With r2SCAN+D3, we obtain for KEuPSe4 (P21/m) a lattice parameter along the a axis of 6.802 Å, a b of 6.901 Å, a c of 8.896 Å and a β angle of 107.75 degrees. Measurements on it find a = 6.847, b = 6.952, c = 9.044 Å (crystal structure refinement, on the paper's own axes). Calculations on stannite copper cadmium tin selenide with DFT-PBE yield a lattice parameter along the a axis of 5.918 Å and a c of 11.610 Å. Experimentally, it has a = 5.834 Å (tetragonal). With BLYP, we obtain for YNiAl₂ (Cmcm, No. 63) a lattice parameter along the a axis of 4.081 Å, a b of 10.493 Å and a c of 6.928 Å. Calculations on hafnium indium carbide MAX phase with revPBE yield a lattice parameter along the a axis of 3.343 Å and a c of 14.970 Å. In the lab, Hf2InC (P63/mmc) shows a = 3.31 Å (powder, X-ray diffraction). With HSE06+D3, we obtain for olivine lithium magnesium phosphate a lattice parameter along the a axis of 10.012 Å, a b of 5.828 Å and a c of 4.630 Å. Experiment gives it a = 10.147, b = 5.909, c = 4.692 Å (diffraction, on the paper's own axes). Calculations on Pb₇O₄(BO₃)Br₃ (C2/c, No. 15) with optB86b-vdW yield a lattice parameter along the a axis of 16.232 Å, a b of 8.985 Å, a c of 21.338 Å and a β angle of 97.06 degrees. With HSEsol, we obtain for B2 cesium auride a lattice parameter along the a axis of 4.223 Å. Experiment gives it a = 4.262 Å (diffraction). With MS2, we obtain for CoPt₃ (Pm3̄m, No. 221) a lattice parameter along the a axis of 3.843 Å. As measured, it has a = 3.84 Å (L1_2). With PBE+D3, we obtain for MgTa2O6 (P42/mnm) a lattice parameter along the a axis of 4.742 Å and a c of 9.212 Å. In experiments on it, a = 4.713, c = 9.187 Å (trirutile). With SCAN, we obtain for CePO₄ (cerium phosphate) (P2₁/c, No. 14) a lattice parameter along the a axis of 6.454 Å, a b of 7.031 Å, a c of 8.183 Å and a β angle of 126.10 degrees. In the lab, it shows b = 7.025 Å (powder X-ray diffraction, on the paper's own axes). With rev-vdW-DF2, we obtain for IrGe (Pnma, No. 62) a lattice parameter along the a axis of 5.581 Å, a b of 3.609 Å and a c of 6.284 Å. As measured, it has a = 5.6, b = 3.494, c = 6.287 Å (295 K, powder X-ray diffraction, on the paper's own axes). Calculations on orpiment (arsenic trisulfide) (P2₁/c, No. 14) with r2SCAN-L yield a lattice parameter along the a axis of 4.422 Å, a b of 9.996 Å, a c of 12.224 Å and a β angle of 110.76 degrees. In experiments on it, a = 4.263, b = 9.606, c = 12.184 Å (monoclinic alpha (orpiment), 300 K, P21/c setting, synchrotron powder XRD, on the paper's own axes). Calculations on CeNiC2 (Amm2) with r2SCAN+D3 yield a lattice parameter along the a axis of 3.842 Å, a b of 4.493 Å and a c of 6.024 Å. When it is measured, a = 3.874, b = 4.546, c = 6.159 Å (orthorhombic Amm2, 293 K, single crystal XRD, on the paper's own axes). Calculations on CsSmGeSe4 (P212121) with HSEsol yield a lattice parameter along the a axis of 6.735 Å, a b of 7.031 Å and a c of 18.292 Å. In experiments on it, a = 6.707, b = 7.067, c = 18.334 Å (298 K, diffraction, on the paper's own axes). Calculations on Nd₃Ni₁₃B₂ (P6/mmm, No. 191) with revPBE yield a lattice parameter along the a axis of 5.073 Å and a c of 11.020 Å. When it is measured, a = 5.005, c = 10.904 Å (diffraction). Calculations on alpha-phosphorus sesquisulfide (Pnma, No. 62) with PBE+D3 yield a lattice parameter along the a axis of 10.270 Å, a b of 9.412 Å and a c of 13.411 Å. Experimentally, P4S3 (Pnma) has a = 10.456, b = 9.548, c = 13.625 Å (diffraction, on the paper's own axes).